Calculated properties

* trigonal CuSnAl2S5 (P3m1): rev-vdW-DF2 lattice constant a 3.579 Å, lattice constant c 14.98 Å, density 3.961 g/cm³, mean distance to the nearest neighbour 2.450 Å, shortest distance from Al to its first shell of neighbours 2.340 Å, longest distance from Al to its first shell of neighbours 2.617 Å
* Ge3Si2 (R-3m), -1.2% biaxial strain in the (0001) plane: DFT-PBEsol lattice constant a 3.890 Å, lattice constant c 48.44 Å, density 4.302 g/cm³, mean distance to the nearest neighbour 2.389 Å, shortest distance from Si to its first shell of neighbours 2.370 Å, longest distance from Si to its first shell of neighbours 2.405 Å
* cubic MnCoSn2 (Fm-3m), -1.6% equibiaxial strain in (111): DFT-PBEsol (remark: not the ground state) lattice constant a 6.370 Å, density 9.062 g/cm³, mean distance to the nearest neighbour 2.709 Å, shortest distance from Mn to its first shell of neighbours 2.718 Å, longest distance from Mn to its first shell of neighbours 2.875 Å, strain normal to the (111) plane 5.843 %
* SrMgOS (R3m): DFT-PBE lattice constant a 3.714 Å, lattice constant c 18.14 Å, density 3.679 g/cm³, mean distance to the nearest neighbour 2.512 Å, shortest distance from Sr to its first shell of neighbours 2.509 Å, longest distance from Sr to its first shell of neighbours 2.509 Å
* HfSn3S8, sheet: DFT-PBEsol lattice constant a 7.277 Å, mean distance to the nearest neighbour 2.555 Å, height between the outermost atoms 2.951 Å, shortest distance from Hf to its first shell of neighbours 2.553 Å, longest distance from Hf to its first shell of neighbours 2.553 Å
* trigonal KAuSeO6 (P312), at 4 GPa: DFT-PBE lattice constant a 5.072 Å, lattice constant c 5.761 Å, density 5.319 g/cm³, mean distance to the nearest neighbour 1.937 Å, shortest distance from Au to its first shell of neighbours 2.019 Å, longest distance from Au to its first shell of neighbours 2.019 Å
* trigonal InGaPAs (P3m1): DFT-PBEsol lattice constant a 4.064 Å, lattice constant c 20.15 Å, density 5.020 g/cm³, mean distance to the nearest neighbour 2.454 Å, shortest distance from In to its first shell of neighbours 2.515 Å, longest distance from In to its first shell of neighbours 2.635 Å
* NaAuC2N2 (R-3), -1% biaxial strain in the (0001) plane: DFT-r2SCAN lattice constant a 6.411 Å, lattice constant c 25.69 Å, density 4.445 g/cm³, mean distance to the nearest neighbour 1.522 Å, shortest distance from C to its first shell of neighbours 1.168 Å, longest distance from C to its first shell of neighbours 1.168 Å
* bcc Ta, at 20 GPa: DFT-PBE lattice constant a 3.224 Å, density 17.93 g/cm³, mean distance to the nearest neighbour 2.792 Å, shortest distance from Ta to its first shell of neighbours 2.792 Å, longest distance from Ta to its first shell of neighbours 2.792 Å, change in volume -8.291 %; vs measured: Ta (Im-3m) at ambient pressure: density = 16.654 g/cm³ (at STP); Ta (bcc, Im-3m) at ambient pressure: a = 3.307 Å
* monoclinic ordered In0.5Al1.5O3 (Cm), +2.4% equibiaxial strain in (010): DFT-r2SCAN lattice constant a 12.54 Å, lattice constant b 3.001 Å, lattice constant c 5.953 Å, density 4.435 g/cm³, mean distance to the nearest neighbour 1.831 Å, shortest distance from O to its first shell of neighbours 1.757 Å
* 8H-SiC: DFT-r2SCAN lattice constant a 3.079 Å, lattice constant c 20.14 Å, density 3.222 g/cm³, mean distance to the nearest neighbour 1.885 Å; vs measured: a = 3.079, c = 20.147 Å (8H, 300 K); SiC (phase not stated): density = 3.21 g/cm³ (pore-free)
* MgZnCl4 (C2/m), +1.2% biaxial strain in the (100) plane: PBE+D3(BJ) lattice constant a 11.78 Å, lattice constant b 3.627 Å, lattice constant c 6.273 Å, density 2.914 g/cm³, mean distance to the nearest neighbour 2.489 Å, shortest distance from Mg to its first shell of neighbours 2.504 Å
* tetragonal Zr3Nb2C5 (I4/mmm): DFT-PBE lattice constant a 3.268 Å, lattice constant c 23.00 Å, density 7.023 g/cm³, mean distance to the nearest neighbour 2.270 Å, shortest distance from C to its first shell of neighbours 2.239 Å, longest distance from C to its first shell of neighbours 2.390 Å
* tetragonal W2TeO9 (P4/mmm), -2% equibiaxial strain in (001): DFT-r2SCAN lattice constant a 3.715 Å, lattice constant c 11.38 Å, density 6.755 g/cm³, mean distance to the nearest neighbour 1.866 Å, shortest distance from Te to its first shell of neighbours 1.858 Å, longest distance from Te to its first shell of neighbours 1.882 Å
* tetragonal La2ScAlO6 (P4/mmm), at 5 GPa: DFT-r2SCAN lattice constant a 3.916 Å, lattice constant c 7.699 Å, density 6.269 g/cm³, mean distance to the nearest neighbour 2.059 Å, shortest distance from La to its first shell of neighbours 2.701 Å, longest distance from La to its first shell of neighbours 2.791 Å
* orthorhombic ordered InSe0.5S0.5 (Pmn21), +0.8% equibiaxial strain in (001): DFT-r2SCAN lattice constant a 4.083 Å, lattice constant b 4.848 Å, lattice constant c 10.81 Å, density 5.285 g/cm³, mean distance to the nearest neighbour 2.568 Å, shortest distance from Se to its first shell of neighbours 2.641 Å
* orthorhombic In6AlBN2P6 (Imm2), +1.5% strain applied along the [010] axis: DFT-PBE lattice constant a 7.725 Å, lattice constant b 7.926 Å, lattice constant c 10.97 Å, density 4.650 g/cm³, mean distance to the nearest neighbour 2.184 Å, shortest distance from N to its first shell of neighbours 2.204 Å
* orthorhombic MnCo7 (Cmm2), +2% strain applied along the [100] axis: DFT-PBE lattice constant a 5.066 Å, lattice constant b 8.171 Å, lattice constant c 4.296 Å, density 8.730 g/cm³, mean distance to the nearest neighbour 2.468 Å, shortest distance from Mn to its first shell of neighbours 2.487 Å
* orthorhombic Hf2TiO6 (Immm): DFT-PBE lattice constant a 3.551 Å, lattice constant b 4.999 Å, lattice constant c 10.56 Å, density 8.871 g/cm³, mean distance to the nearest neighbour 2.135 Å
* WMo2N3 (P-3m1), +2% biaxial strain in the (0001) plane: DFT-PBEsol lattice constant a 2.886 Å, lattice constant c 16.86 Å, density 11.41 g/cm³, mean distance to the nearest neighbour 2.173 Å, shortest distance from N to its first shell of neighbours 2.168 Å, longest distance from N to its first shell of neighbours 2.196 Å
* orthorhombic Ag2PbGeTe4 (Ama2), -1.6% equibiaxial strain in (001): DFT-r2SCAN lattice constant a 11.01 Å, lattice constant b 11.26 Å, lattice constant c 8.056 Å, density 6.688 g/cm³, mean distance to the nearest neighbour 2.702 Å, shortest distance from Pb to its first shell of neighbours 3.158 Å
* Ga6N3P2As (P3m1), -2.4% biaxial strain in the (0001) plane: DFT-r2SCAN lattice constant a 3.458 Å, lattice constant c 17.81 Å, density 5.378 g/cm³, mean distance to the nearest neighbour 2.074 Å, shortest distance from As to its first shell of neighbours 2.313 Å, longest distance from As to its first shell of neighbours 2.457 Å
* Ga6N5P (Cm), +2% biaxial strain in the (001) plane: DFT-PBE lattice constant a 12.58 Å, lattice constant b 3.397 Å, lattice constant c 7.840 Å, density 5.353 g/cm³, mean distance to the nearest neighbour 2.020 Å, shortest distance from N to its first shell of neighbours 1.975 Å
* rutile (TiO2): DFT (LDA) lattice constant a 4.555 Å, lattice constant c 2.923 Å, density 4.375 g/cm³, mean distance to the nearest neighbour 1.932 Å, shortest distance from O to its first shell of neighbours 1.932 Å, longest distance from O to its first shell of neighbours 1.957 Å; vs measured: a = 4.594, c = 2.959 Å (rutile), density = 4.25 g/cm³ (rutile)
* Ti3Nb2Mn7 (P-3m1): DFT-PBE lattice constant a 4.861 Å, lattice constant c 7.899 Å
* tetragonal NaScMn2O4 (P4/nmm): PBE+U lattice constant a 7.998 Å, lattice constant c 3.330 Å
* orthorhombic RuCuAl (Fmmm), +2.4% strain applied along the [001] axis: DFT-PBEsol lattice constant a 4.616 Å, lattice constant b 7.569 Å, lattice constant c 9.176 Å, density 7.939 g/cm³, mean distance to the nearest neighbour 2.368 Å, shortest distance from Ru to its first shell of neighbours 2.354 Å
* tetragonal LuMnHg2 (P4/mmm): DFT-PBEsol lattice constant a 3.432 Å, lattice constant c 6.814 Å, density 13.06 g/cm³, mean distance to the nearest neighbour 2.916 Å, shortest distance from Mn to its first shell of neighbours 2.863 Å, longest distance from Mn to its first shell of neighbours 2.863 Å
* YbSi (Cmcm): DFT-PBE lattice constant a 4.506 Å, lattice constant b 10.66 Å, lattice constant c 3.877 Å, density 7.173 g/cm³, mean distance to the nearest neighbour 2.751 Å, shortest distance from Yb to its first shell of neighbours 3.064 Å; vs measured: a = 4.19, c = 3.77 Å (on the paper's own axes), density = 8.169 g/cm³ (X-ray)
* rhombohedral ordered Ga0.5Al0.5 (R-3m), +1.5% equibiaxial strain in (10-10): DFT-PBE (remark: doubtful) lattice constant a 2.926 Å, lattice constant c 14.01 Å, strain normal to the (10-10) plane -2.665 %
* orthorhombic La2Mn3Ag9 (C222): DFT-PBE lattice constant a 5.408 Å, lattice constant b 10.20 Å, lattice constant c 10.19 Å
* tetragonal ordered Ga0.8Al0.2As (I-4), -1.6% equibiaxial strain in (001): DFT-PBEsol lattice constant a 8.852 Å, lattice constant c 5.775 Å, density 4.994 g/cm³, mean distance to the nearest neighbour 2.448 Å, shortest distance from Ga to its first shell of neighbours 2.450 Å, longest distance from Ga to its first shell of neighbours 2.452 Å